{"formula": "CoMnSc", "sg": "Imma, No. 74", "xc": "DFT-r2SCAN", "magnetic moment per atom [μB/atom]": 1.22}
{"formula": "Be36Cu8HPt4", "sg": "P1, No. 1", "case": "nonmagnetic calculation", "xc": "DFT-r2SCAN", "crystallographic density D_x [g cm⁻³]": 6.16, "cohesive energy [eV atom⁻¹]": 4.16, "electronic DOS g(E_F) [per eV per atom]": 0.126}
{"formula": "Al4Ge3O12", "sg": "C2/m, No. 12", "xc": "DFT-HSE06", "theoretical energy gap [eV]": 4.84}
{"formula": "BiSb3O6", "sg": "Pnma", "xc": "DFT-HSE06", "theoretical smallest direct gap [eV]": 3.91}
{"formula": "InTaO3", "sg": "C2/m", "xc": "DFT-r2SCAN", "atomic volume [Å³/atom]": 17.0}
{"formula": "PdHf15O32", "sg": "P1", "case": "(11-3) surface", "xc": "DFT-r2SCAN", "remark": "may be polar", "specific surface energy [J m-2]": 1.33}
{"formula": "TiOF2·2H2O", "sg": "P21, No. 4", "xc": "r2SCAN+rVV10", "atomic volume [Å³/atom]": 8.3}
{"formula": "Cu2MgSiTe4", "sg": "I-4, No. 82", "xc": "r2SCAN+rVV10", "compression modulus [GPa]": 54}
{"formula": "AlLuO3", "sg": "Ia-3, No. 206", "xc": "DFT-r2SCAN", "formation energy [eV atom⁻¹]": -3.57}
{"formula": "Li12Mg5Zn4S15", "sg": "Imm2", "case": "(101) surface", "xc": "DFT-r2SCAN", "specific surface energy [J m-2]": 0.61}
{"formula": "GaRbSe2", "sg": "C2/c, No. 15", "case": "As_{Se} center", "xc": "DFT-r2SCAN", "room-temperature linewidth of the acceptor emission band [eV]": 0.38}
{"formula": "O4RbSc15", "sg": "P63/mmc, No. 194", "xc": "DFT-r2SCAN", "remark": "the magnetic order is undecided", "magnetic moment per atom [μB/atom]": 0.39}
{"formula": "O5V2", "sg": "I4/m, No. 87", "xc": "DFT-HSE06", "theoretical smallest direct gap [eV]": 3.88, "measured": "O5V2 (Pmmn): smallest direct gap 2.3 eV (powder, diffuse reflectance)"}
{"formula": "N2OSi2", "sg": "Cmc21, No. 36", "case": "start: r²SCAN", "xc": "GW (G0W0@r2SCAN)", "theoretical energy gap [eV]": 7.63}
{"formula": "Cu3SiTe4", "sg": "I-42m, No. 121", "xc": "r2SCAN+rVV10", "magnetic moment per atom [μB/atom]": 0.00}
{"formula": "Al2SSe", "sg": "R3m, No. 160", "xc": "HSEsol", "theoretical smallest direct gap [eV]": 3.18, "theoretical fundamental gap including spin–orbit effects [eV]": 2.11, "crystallographic density D_x [g cm⁻³]": 2.87, "energy above the convex hull of competing phases [meV per atom]": 46}
{"formula": "NaZr2N3", "sg": "P63/mmc", "case": "(0001) surface", "xc": "DFT-r2SCAN", "specific surface energy [J m-2]": 1.02}
{"formula": "Au3C10PdZr11", "sg": "P-3, No. 147", "xc": "DFT-r2SCAN", "crystallographic density D_x [g cm⁻³]": 8.56, "energy above the convex hull of competing phases [meV per atom]": 47, "cohesive energy [eV atom⁻¹]": 6.99, "electronic DOS g(E_F) [per eV per atom]": 0.35}
{"formula": "ScTe", "sg": "Fm-3m, No. 225", "xc": "r2SCAN+rVV10", "atomic volume [Å³/atom]": 25.1, "measured": "ScTe (P63/mmc): volume 24.71 Å³/atom (293 K, diffraction)"}
{"formula": "LaMo4NO15Pb3", "sg": "P1, No. 1", "case": "H_{i} center", "xc": "the study of a defect in HSE06 (with r2SCAN+rVV10's lattice and size correction)", "HSE06 donor level of H_i below the conduction band minimum [eV]": 0.71, "HSE06 acceptor ionisation energy of the defect, measured from the top of the valence band [eV]": 3.37, "ionisation energy of the defect's deepest level with respect to the nearer band edge (HSE06) [eV]": 0.71, "E_f(H_i⁺, E_F = E_VBM) from HSE06 referenced to H2(g) [eV]": -1.50}
{"formula": "AuBi4Te2", "sg": "R3m, No. 160", "xc": "r2SCAN+D4", "magnetic moment per atom [μB/atom]": 0.00}
{"formula": "La4Pt9Ga24", "sg": "C2/m", "case": "(010) surface", "xc": "the study of adsorption in HSE06 (starting from r2SCAN's structures)", "E_ad of O using HSE06 [eV]": -0.86}
{"formula": "Cu9GaMg2Sn4Te16", "sg": "P2, No. 3", "xc": "r2SCAN+rVV10", "formation energy [eV atom⁻¹]": -0.26}
{"formula": "Ag12Ir11SbS24", "sg": "P-3m1", "xc": "r2SCANh", "magnetic moment per atom [μB/atom]": 0.00}
{"formula": "O17Si9", "sg": "Immm, No. 71", "xc": "DFT-HSE06", "theoretical energy gap [eV]": 6.89}
{"formula": "Al7Ru8Ta2Ti", "sg": "Cmmm, No. 65", "xc": "DFT-r2SCAN", "atomic volume [Å³/atom]": 14.1}
{"formula": "RbZr10O4N8", "sg": "P21/m", "xc": "DFT-r2SCAN", "modulus of elasticity in shear [GPa]": 50, "E-modulus [GPa]": 133}
{"formula": "CrVO3", "sg": "R3c", "xc": "DFT-HSE06", "formation energy [eV atom⁻¹]": -2.56}
{"formula": "BaCu2O2", "sg": "I41/amd, No. 141", "xc": "DFT-HSE06", "theoretical smallest direct gap [eV]": 2.61, "theoretical fundamental gap including spin–orbit effects [eV]": 2.57, "crystallographic density D_x [g cm⁻³]": 5.92, "energy above the convex hull of competing phases [meV per atom]": -51}
{"formula": "AsGe6Sn", "sg": "P-3m1, No. 164", "xc": "r2SCAN+rVV10", "modulus of elasticity in shear [GPa]": 41, "E-modulus [GPa]": 100}
{"formula": "Ba4Ca4F19H5Sr4", "sg": "P-42m, No. 111", "xc": "DFT-HSE06", "theoretical energy gap [eV]": 4.07}
{"formula": "F3IrN3", "sg": "P212121, No. 19", "xc": "DFT-HSE06", "theoretical smallest direct gap [eV]": 3.83}